According to HSE06@PBE, CaFCl [P63/mmc] has a computed smallest direct gap of 7.162 eV. According to LDA, the Si2N2O (010) surface [Cmc21] (5.5 Å slab) has an electron affinity of 3.99 eV. According to PBE+D3(BJ), a sheet of InSe [R3m] (2 layers) has an electron effective mass of 0.15 m_e. According to LDA+U, a Si_Cr^0 center in a sheet of CrSiTe3 (simulation box of 30 atoms) (remark: doubtful: the moment doesn't fit the electron count, so bands are partly filled on this k-mesh) has a net spin moment of the cell of 15.5 μB and a largest spin moment on one atom of 3.562 μB. According to r²SCAN+SOC, the TlInP2 (11-20) surface [R3m] (10.7 Å slab) (remark: doubtful: it includes the strain energy of another functional's geometry) has a surface energy of 0.60 J/m2. At the revPBE+D3(BJ) level, the ZnSiN2 (11-20) surface [R-3m] (8.5 Å slab) shows a computed smallest direct gap of 1.518 eV. According to PBEsol, Sc2AlN3 [P-3m1] has a lattice constant a of 3.078 Å and a lattice constant c of 7.484 Å. At the PBE+SOC level, a two-dimensional crystal of 2H-WTe2 [P63/mmc] (2-layer) (remark: doubtful) shows an electron effective mass of 0.39 m_e. At the PBEsol+D3(BJ) level, chalcopyrite MgGeP2 shows a computed band gap of 1.21 eV. As measured, MgGeP2 (sphalerite, F-43m) has a band gap of 2.0 eV. At the r2SCAN level, a (110)-oriented surface of rokühnite (H4FeO2Cl2) (5.8 Å slab) shows an electron affinity of 3.41 eV. At the PBEsol level, the ordered Hf0.4Zr0.6N (010) surface [Immm] (6.8 Å slab) shows a surface energy of 1.65 J/m2. According to HSE06@PBE, a two-dimensional crystal of ordered W0.5Mo0.5S0.5Te1.5 [Cm] (2-layer) has a computed band gap of 1.18 eV. At the PBE+D3(BJ) level, the InAlNSb (11-20) surface [R3m] (5.9 Å slab) (remark: doubtful) shows a work function of 4.75 eV. At the MACE-MPA-0 (machine-learned potential) level, Na2TeO3 [P-3] shows an elastic constant C44 of 7.44 GPa, a highest zone-centre vibration of the computed cell of 713.5 cm⁻¹, a Poisson's ratio (Hill average) of 0.281, a longitudinal speed of sound in a polycrystal of 3.665 km/s, a transverse speed of sound in a polycrystal of 2.022 km/s and an elastic Debye temperature of 267.8 K. According to r2SCAN, a (110)-oriented surface of zircon (ZrSiO4) (4.7 Å slab) has an electron affinity of 3.73 eV. At the PET-MAD-S 1.6 (machine-learned potential) level, ordered In0.8Ga0.2P0.6Sb0.4 [R3m] shows a formation energy of -0.24 eV/atom. According to r2SCAN, the TiNbSiGe (010) surface [Cm] (9.1 Å slab) has a density of states within about 0.2 eV of the Fermi level of 0.423 states/eV per atom. According to PBEsol, the (001) surface of β-RuP4 [P-1] (18.6 Å film) has an electron affinity of 4.72 eV. At the PBEsol level, fergusonite LaNbO4 [C2/c] shows a volume of 13.6 Å³/atom. As measured, it has a volume of 13.85 Å³/atom (diffraction). At the r²SCAN+D3(BJ)-ATM level, the (110) surface of ThSiO4 [I41/amd] (5.0 Å film) shows an electron affinity of 2.69 eV. At the PBE+D3(BJ) level, a two-dimensional crystal of β-PbO (2-layer) shows an electron affinity of 2.30 eV. According to EAM (force field), the MoTi (110) surface [Pm-3m] (8.8 Å slab) has a surface energy of 1.69 J/m2. According to r2SCAN, Zr3CN [R-3] has a density of states within about 0.4 eV of the Fermi level of 0.576 states/eV per atom. According to HSE06@PBE, Cs2SnF6 [P-3m1] has a computed band gap of 7.65 eV. According to LDA, a two-dimensional crystal of ordered Nb0.5Ta0.5O2 [Cm] (1-layer) has a cleavage energy of 0.33 J/m2. According to r²SCAN+rVV10, Hg3Zn3TeS2Se3 [P31m] has an elastic Debye temperature of 192.5 K. According to PBEsol, Heusler FeCo2In [Fm-3m] (remark: doubtful) has a density of states within about 0.2 eV of the Fermi level of 0.341 states/eV per atom and a spin polarisation near the Fermi level of 23.91 %. According to PBE, the ordered In0.4Al0.6As (11-20) surface [R3m] (8.3 Å slab) (remark: doubtful: it includes the strain energy of another functional's geometry) has a surface energy of 0.57 J/m2. According to LDA, a (100)-cut slab of W3Ge2Si4 (~12 Å thick ({112} of the parent tetragonal lattice), outermost Si replaced by Ta) has a work function of 3.85 eV. According to revPBE, CdSnO3 [C2/m] has a volume of 15.1 Å³/atom. At the PBEsol level, bcc Nb shows a density of states within about 0.2 eV of the Fermi level of 1.540 states/eV per atom and a mean Fermi velocity of 5.545 10⁵ m/s. At the r²SCAN+rVV10 level, Cs2TiCl3Br3 [R3m] shows a bulk modulus of 15 GPa.